AlH<sub>3</sub> (R-3c)
functional: PBE0
calculated band gap: 4.4 eV
expt.: optical gap 3.72 eV (powder, UV-vis diffuse reflectance absorption edge)